DFT results

[hybrid DFT (HSE06)] InSc3N4 (Pmm2), +3% biaxial strain in the (001) plane: calculated band gap = 2.34 eV
[DFT-PBEsol] orthorhombic VSnS4 (Cmmm, #65), in the NbSnS4 lattice: mean distance to the nearest neighbour = 2.416 Å, mean distance from the V site to its 6 nearest neighbours = 2.389 Å
[PBE+D3(BJ)] chloromagnesite (magnesium chloride), (0001) in-plane biaxial strain of +3%: static permittivity = 5.8
[DFT-PBE] K2PtC2 (P-3m1), -2% biaxial strain in the (0001) plane: lattice constant a = 5.084 Å, lattice constant c = 5.231 Å, density = 4.217 g/cm³, mean distance to the nearest neighbour = 2.098 Å, shortest distance from Pt to its first shell of neighbours = 1.978 Å, longest distance from Pt to its first shell of neighbours = 1.978 Å [expt.: unstrained K2PtC2 (P-3m1): a = 5.123 Å (298 K, neutron powder diffraction)]
[SCAN] trigonal Hf3TaFe8 (P3m1, #156): density of states within about 0.4 eV of the Fermi level = 0.630 states/eV per atom, spin polarisation near the Fermi level = -6.76 %, largest spin moment on one atom = 2.394 μB [expt.: Hf3TaFe8 (P63/mmc): ordered moment 1.02 μB (for Fe, 2 K, neutron powder diffraction)]
[MACE-MPA-0+D3(BJ) (machine-learned potential)] zincblende zinc selenide: longitudinal speed of sound in a polycrystal = 4.379 km/s, transverse speed of sound in a polycrystal = 2.251 km/s, elastic Debye temperature = 264.6 K [expt.: longitudinal speed of sound 4.37 km/s, transverse speed of sound 2.46 km/s, Debye temperature 273 K]
[DFT (LDA)] GeSi2 (Imma), at 3 GPa (remark: doubtful): mean electron mass = 0.28 electron masses
[DFT-PBEsol] wurtzite cadmium sulfide: volume = 24.9 Å³ per atom [expt.: volume 25.12 Å³/atom (diffraction)]
[DFT-PBEsol] CuAl2-type In2Cu: density = 8.467 g/cm³, mean distance to the nearest neighbour = 2.751 Å, lattice constant a = 6.580 Å, lattice constant c = 5.312 Å, mean distance from the In site to its 15 nearest neighbours = 3.202 Å
[GFN1-xTB (tight binding)] trigonal TiO2 (titanium dioxide) (P3_221, #154), (0001) in-plane biaxial strain of +1.6%: calculated smallest direct gap = 3.181 eV [expt.: unstrained TiO2 (anatase, I41/amd): smallest direct gap 3.98 eV (experiment quoted from earlier work)]
[DFT (r2SCAN)] trigonal Mg2ZnO3 (P-3m1, #164), (0001) in-plane biaxial strain of +2% (remark: without LO-TO splitting): top optical phonon = 637 cm⁻¹
[DFT-PBE] Cs2HgS2 (Pbam): hole mass (harmonic mean over directions) = 3.109 m_e